| formula | symmetry | case | measured | theory | calculated smallest direct gap [eV] |
|---|---|---|---|---|---|
| Sn3In2O6 | I4/mmm | - | - | HSE06 | 0.902 |
| wurtzite cadmium telluride | - | - | CdTe (wurtzite, P63mc): band gap 1.53 eV (nanostructure, micro-photoluminescence) | PBE | 0.613 |
| hafnium silicate | P-3m1 | - | - | PBEsol+U | 4.265 |
| alpha-cristobalite germanium dioxide | - | uniaxial strain ∥ [110]: +1% | unstrained GeO2 (rutile, P42/mnm): band gap 4.68 eV | PBE0@PBE | 6.071 |
| 4H-silicon carbide | P63mc | +1.2% shear deformation between [11-20] and [1-100] | unstrained SiC (cubic, F-43m): smallest direct gap 6.0 eV (300 K) | PBEsol | 3.188 |
| Ga4Al2SbPAs4 | C2 | +2% biaxial (001) strain at constant perpendicular cell length | - | PBEsol | 0.360 |
| lanthanum yttrium oxide | P3m1 | (0001) biaxial strain, ε = +1.2% | - | GW (G0W0 from PBE) | 6.167 |
| Sn4S7Se | R3m | - | - | HSEsol | 1.687 |
| pyrite-type magnesium fluoride | - | under 10 GPa pressure | MgF2 (P42/mnm) at ambient pressure: band gap 12.2 eV | GW (G0W0 from PBEsol) | 11.90 |
| HfPtSi | F-43m | +2% biaxial strain in the (110) plane, other dimensions held | - | GW (G0W0 from PBE) | 1.973 |
| KLaTi2O6 | Fm-3m | - | - | GW (G0W0 from PBE) | 3.151 |
| silicon diselenide | P3121 | - | - | PBEsol | 1.600 |
| cadmium gallate | I-4 | under 4 GPa pressure | CdGa2O4 (Fd-3m) at ambient pressure: band gap 3.5 eV (powder, diffuse reflectance) | r²SCAN | 2.349 |
| LiZnNbO4 | P4122 | +1% biaxial strain in the (100) plane | - | PBE0@PBE | 5.736 |
| zinc oxide | F-43m | - | band gap 3.27 eV (zinc blende) | GW (G0W0 from PBE) | 1.740 |
| scandium aluminate | C2/m | - | - | PBE | 4.051 |
| GeSb2SeTe3 | - | atomically thin sheet, uniaxial strain of -1% parallel to the shortest primitive vector | - | PBE | 0.499 |
| Cs2AuScCl6 | P-3m1 | - | - | PBE | 2.400 |
| LaAsO4 | I41/amd | at 16 GPa | - | PBEsol | 4.610 |
| LaBiAl2O6 | R32 | - | - | PBEsol | 2.751 |
| In2PBr | Pmn21 | - | - | PBE+D3 | 0.916 |
| CuCd2GaS4 | I-42m | (100) biaxial strain, ε = -1.2% | - | PBE+D3(BJ)+U | 1.036 |
| ordered Ge0.5Si0.5O2 | Cmmm | constrained to the SnSiO4 lattice | - | HSE06 | 2.716 |
| InAlN2 | P-6m2 | at 8 GPa | Al0.5In0.5N (alloy, wurtzite, P63mc): optical gap 2.56 eV (film, sputtered on sapphire, degenerate n-type 10^20-10^21 cm-3, Burstein-Moss shifted) | PBEsol+D3(BJ) | 1.785 |